{"formula": "tetragonal Au₂VNb", "sg": "#123", "xc": "HSE03", "bulk modulus [GPa]": 191}
{"formula": "Hf2GeS4Se2", "sg": "Cm", "case": "on the lattice of Hf2ZrS4Se2", "xc": "SevenNet-0+D3(BJ) (machine-learned potential)", "lowest optical phonon at the zone centre (negative if imaginary) [cm⁻¹]": 53.40}
{"formula": "monoclinic CoAs₂", "sg": "#14", "case": "-1% uniaxial strain along [010]", "experiment": "CoAs2 (P21/c): a = 5.911, b = 5.868, c = 5.959 Å (powder, on the paper's own axes); unstrained CoAs2 (monoclinic, P21/c): density = 7.2 g/cm³ (298 K)", "xc": "r²SCAN", "lattice constant a [Å]": 5.896, "lattice constant b [Å]": 5.788, "lattice constant c [Å]": 5.948, "density [g/cm³]": 7.590, "mean distance to the nearest neighbour [Å]": 2.319, "shortest distance from Co to its first shell of neighbours [Å]": 2.298}
{"formula": "RhAg5", "sg": "P4/mmm", "xc": "r2SCAN+rVV10", "net magnetic moment [μB per atom]": 0.13}
{"formula": "rock-salt CaO", "experiment": "volume = 13.97 Å³/atom (293 K, diffraction)", "xc": "AFQMC", "volume [Å³ per atom]": 13.9}
{"formula": "cubic IrRuNb₆", "sg": "#200", "xc": "revTPSS", "remark": "doubtful: it includes the strain energy of another functional's geometry", "formation energy [eV per atom]": -0.28}
{"formula": "NaLaSnO4", "sg": "P4/nmm", "xc": "GW (G0W0@r2SCAN)", "calculated band gap [eV]": 4.15}
{"formula": "tetragonal PbCl₄", "sg": "#121", "xc": "rVV10", "formation energy [eV per atom]": -0.77}
{"formula": "tetragonal Ti₂ZrScSb₂", "sg": "#107", "xc": "r2SCAN+SOC", "volume [Å³ per atom]": 20.7}
{"formula": "rhombohedral Lu₂CCl₂", "sg": "#166", "xc": "rVV10", "lowest optical phonon at the zone centre (negative if imaginary) [cm⁻¹]": 87.47}
{"formula": "triclinic Hf₃Sr₃Sb₂P₄", "sg": "#2", "xc": "PET-MAD-S 1.6 (machine-learned potential)", "shear modulus (Hill average) [GPa]": 46.68, "Young's modulus (Hill average) [GPa]": 114.3, "Poisson's ratio (Hill average)": 0.225, "longitudinal speed of sound in a polycrystal [km/s]": 4.511, "transverse speed of sound in a polycrystal [km/s]": 2.688, "elastic Debye temperature [K]": 303.1}
{"formula": "cubic TiCu₃LiTe₄", "sg": "#215", "case": "+3% biaxial strain in the (111) plane", "xc": "HSE06", "lowest optical phonon at the zone centre (negative if imaginary) [cm⁻¹]": 56.04}
{"formula": "monoclinic Pt₂ScSi₂", "sg": "#12", "xc": "r²SCAN", "formation energy [eV per atom]": -1.00}
{"formula": "RbKAuAs", "sg": "P21/m", "xc": "r²SCAN", "lattice constant a [Å]": 6.233, "lattice constant b [Å]": 6.376, "lattice constant c [Å]": 6.563, "density [g/cm³]": 5.268, "mean distance to the nearest neighbour [Å]": 2.975, "β of the conventional cell [°]": 106.6}
{"formula": "monoclinic Zn₂Cd₃Se₃STe", "sg": "#8", "case": "+1% uniaxial strain along [010]", "xc": "CHGNet 0.3.0+D3(BJ) (machine-learned potential)", "remark": "without LO-TO splitting", "highest zone-center phonon frequency [cm⁻¹]": 241}
{"formula": "stannite-type CdCu₂SiTe₄", "xc": "PET-OMAD-S+D3(BJ) (machine-learned potential)", "volume [Å³ per atom]": 26.4}